Calculated properties

tetragonal NiPt2Sc [#139] by PET-OMat-S (machine-learned potential) → volume per atom 15.3 Å³/atom
CaF2 [Fm-3m], -1% uniaxial strain along [111] by PBEsol → volume per atom 13.2 Å³/atom [experimental value: unstrained CaF2 (Fm-3m): volume 13.59 Å³/atom (298 K, diffraction)]
orthorhombic SnV2 [#63] by r²SCAN+D3(BJ)-ATM → volume per atom 15.5 Å³/atom
trigonal ZrSn2S4Te2 [#164], at 6 gigapascals by r²SCAN+rVV10 → volume per atom 22.8 Å³/atom
tetragonal Ag5ZrSc4 [#123] by HSE06 → volume per atom 20.2 Å³/atom
LiYI4 [P2/m] by rev-vdW-DF2 → volume per atom 36.6 Å³/atom
Cu2HgGeSe3Te [Aem2] by PBEsol → volume per atom 24.0 Å³/atom
orthorhombic InGa2ScN4 [#25] by r2SCAN → volume per atom 13.2 Å³/atom